Computed values

crystal	symmetry	case	experimental value	method	remark	result
Co$_4$NiSi$_{10}$	P$\bar{1}$	Ir substituting for Co (IrCo) (site 2 of 2), substituted fraction x = 1/8	-	r2SCAN+rVV10	-	density of states within about 0.4 eV of the Fermi level 0.270 states/eV per atom
ordered Ga$_{0.5}$Sc$_{0.5}$AlBN$_3$	Cm	-	-	PBE	doubtful: the cell and its end members may not have kept one structure	energy of mixing from GaAl3B2N6 and GaSc3B2N6 in the Cm structure 35.14 meV/atom
LiGdSe2	R-3m	(11-20) surface, 4.1 Å film	-	PBEsol	-	ionization energy 5.4 eV
In$_3$Al$_3$AsPSb$_4$	Cm	-	-	PBEsol	-	calculated band gap 0.0 eV
Al$_2$CTe	R3m	(11$\bar{2}$0) facet, d$_{slab}$ = 3.6 Å	-	LDA	-	calculated smallest direct gap 1.591 eV
HfCo$_2$Si	P4/mmm	(1 1 0) facet, d$_{slab}$ = 5.9 Å	-	PBE	doubtful: it includes the strain energy of another functional's geometry	surface energy 1.5 J/m2
half-Heusler ScPdSb	F$\bar{4}$3m	(1 1 0) facet, d$_{slab}$ = 8.9 Å	-	PBEsol	-	electron affinity 3.8 eV
B2 RuAl	Pm-3m	neutral N interstitial, 32-atom cell	-	r2SCAN	doubtful	density of states within about 0.4 eV of the Fermi level 0.626 states/eV per atom
FeAlF$_5$	Immm	(1 0 0) facet, d$_{slab}$ = 5.4 Å	-	PBE	-	electron affinity 4.5 eV
AlInO$_3$	R32	-	-	HSE06	-	calculated widest gap near the Fermi level 4.202 eV; calculated gap between filled and empty levels 4.202 eV
AlB2-type yttrium diboride	-	(11$\bar{2}$0) facet, d$_{slab}$ = 8.2 Å	-	PBEsol	-	surface energy 2.3 J/m2
PtNiGeSi	Pmn2$_1$	(1 0 0) facet, d$_{slab}$ = 5.3 Å	-	PBEsol	-	mean distance to the nearest neighbour 2.321 Å; distance between the film's outermost nuclei 3.586 Å; shortest distance between two atoms 2.232 Å
InGaAl4P4As2	C2	As-site Ge, sublattice concentration 1/6	-	r2SCAN	-	lattice constant a 5.595 Å; lattice constant b 16.94 Å; lattice constant c 5.597 Å; mean distance from the doped site to its 4 nearest neighbours 2.481 Å; change in volume per atom 0.242 %
InGaAlP$_3$	Cm	(0 1 0) facet, d$_{slab}$ = 4.0 Å	-	PBE	-	mean distance to the nearest neighbour 2.346 Å; distance between the film's outermost nuclei 2.458 Å; shortest distance between two atoms 2.307 Å
fcc platinum	-	neutral B interstitial ($\mathrm{B_{i}}$), supercell of 27 atoms	-	PBEsol	doubtful	density of states within about 0.4 eV of the Fermi level 1.406 states/eV per atom
RbInBr4	P21/c	-	-	PBEsol	-	lattice constant a 7.997 Å; lattice constant b 7.215 Å; lattice constant c 7.138 Å; density 4.207 g/cm³; mean distance to the nearest neighbour 2.755 Å; β of the conventional cell 94.74 °
wurtzite GaN	P63mc	(10-10) surface, 11.0 Å film	electron affinity 4.06 eV ((10-10) face, scanning tunnelling spectroscopy in vacuum)	optB86b-vdW	-	electron affinity 4.3 eV
Si$_6$Ge$_3$CSn$_2$	P1	-	-	PBE	-	calculated gap between filled and empty levels 0.000 eV
HfSnS$_4$	P$\bar{3}$m1	Bi substituting for Sn (BiSn), substituted fraction x = 1/4	-	PBE	doubtful	net spin moment of the cell 0.102 μB; largest spin moment on one atom 0.011 μB
Mo$_3$Co$_3$Ge$_2$Si$_2$	Pm	-	-	WC	-	calculated band gap 0.0 eV
ordered Ga$_{0.5}$Al$_{0.5}$P	R3m	neutral Ga self-interstitial ($\mathrm{Ga_{i}}$), 28-atom supercell, referenced to the pure elements	-	r2SCAN	doubtful: it includes the strain energy of another functional's geometry	formation energy 4.3 eV
MgCuZnO3	P3m1	(11-20) surface, 4.8 Å film	-	PBEsol	-	net magnetic moment 0.2 μB/atom
Mg$_5$CdO$_6$	C2/m	neutral vacant Mg site (VMg) (site 2 of 3), 36-atom supercell, referenced to the pure elements	-	PBE	-	formation energy 7.5 eV
NaPb3	Pm-3m	In substituting for Pb, 16.7% In	-	PBEsol	-	lattice constant a 4.817 Å; mean distance from the doped site to its 12 nearest neighbours 3.406 Å; change in volume per atom -2.056 %